According to r2SCAN+D4, HTeOF5 (P21) has a calculated bandgap energy of 4.5 eV. According to DFT-PBE, La2S (P-3m1) has a largest local moment of 0.21 Bohr magnetons, a J_s of 0.00 T, a magnitude of the spin polarisation P at the Fermi energy of 0.0 % and an energetic preference for ferromagnetism over the lowest-lying alternative ordering of -13 meV per magnetic atom. At the DFT-r2SCAN level, elpasolite Rb2NaYF6 (Fm-3m, No. 225) shows a mean atomic volume of 17 Å³/atom. Experiment gives it a volume of 17.59 Å³/atom (diffraction). According to DFT-r2SCAN, Sr2PdTeO6 (P21/c) has a calculated density of 6.28 g/cc and a cohesion energy of 4.62 eV atom⁻¹.